HSE06, with r2SCAN's spin-orbit correction gives Al₂As₂GaNaSe₂ (P4̄m2, no. 115) (light: 520, lifetime: 1, gap: HSE06, bands: semilocal) a calculated band gap E_g in the photovoltaic cell of 2.06 eV.
DFT-r2SCAN predicts that CoMn₂Si₃ (P3, no. 143) has a formation energy of -0.35 eV atom⁻¹.
r2SCAN+rVV10 gives copper disulphide (CuS₂) (Pnma, no. 62) a bulk modulus of 84 GPa. When CuS2 (Pa-3) is measured, the bulk modulus is 98.8 GPa (powder, X-ray diffraction to 7 GPa).
r2SCAN+U gives NiIn2O5 (Pnma) a total magnetic moment per atom of 0.00 μB/atom.
r2SCAN+rVV10 predicts that Ag₂CdSnTe₄ (I4̄2m, no. 121) (remark: without spin-orbit coupling) has a calculated bandgap of 0.15 eV.
r2SCAN+rVV10 gives B₂S₂Se (C2/c, no. 15) a density of 3.32 g cm⁻³, an energy above the convex hull of competing phases of 32 meV/atom and an energy of cohesion of 4.65 eV atom⁻¹.
DFT-r2SCAN predicts that luzonite Ga3AlAs4 (P-43m) has a density of 4.88 g cm⁻³, an energy above the convex hull of competing phases of 3 meV/atom and an energy of cohesion of 3.44 eV atom⁻¹.
DFT-r2SCAN gives MgSe (P42/mnm) a calculated min. direct gap of 3.29 eV. Experiment gives MgSe (zincblende, F-43m) a band gap of 4.0 eV.
DFT-r2SCAN predicts that FeNb₅O₁₄ (P1̄, no. 2) has a density of 4.54 g cm⁻³, an energy above the convex hull of competing phases of 43 meV/atom and an energy of cohesion of 6.53 eV atom⁻¹.
r2SCAN+rVV10 predicts that O₅Pd₃Sn (P2/m, no. 10) has a density of 7.79 g cm⁻³, an energy above the convex hull of competing phases of 62 meV/atom, an energy of cohesion of 4.45 eV atom⁻¹ and a density of states at the Fermi level of 0.12 per eV per atom.
DFT-r2SCAN gives Cd₂S₄Sn₃ (R3̄m, no. 166) a density of 5.10 g cm⁻³, an energy above the convex hull of competing phases of 418 meV/atom, an energy of cohesion of 2.80 eV atom⁻¹ and a density of states at the Fermi level of 0.34 per eV per atom.
DFT-r2SCAN predicts that LiFe3Pd4Al8 (R-3m) has a density of 6.31 g cm⁻³, an energy above the convex hull of competing phases of 38 meV/atom, an energy of cohesion of 4.36 eV atom⁻¹ and a density of states at the Fermi level of 0.38 per eV per atom.
DFT-r2SCAN gives a (101̄3) slab of GeLaLi (P6₃mc, no. 186) a specific surface energy of 0.98 J m-2.
r2SCAN+rVV10 predicts that the (110) surface of Ca3Pm3Tl2ON (P4mm) has a specific surface energy of 1.18 J m-2.
DFT-r2SCAN gives a (112) slab of CoFe₆Pt₂ (I4/mmm, no. 139) a specific surface energy of 2.31 J m-2.
the learned potential PET-MAD, at its own relaxed structure and not DFT's predicts that Ge2MoN4 (P63/mmc) has a mean atomic volume of the MLFF-optimized structure of 11.42 Å³/atom, a MLIP formation energy (MLIP-relaxed structures) of -0.332 eV atom⁻¹ and a machine-learned force field energy above the hull of competing phases at MLFF-optimised geometries of -50 meV/atom.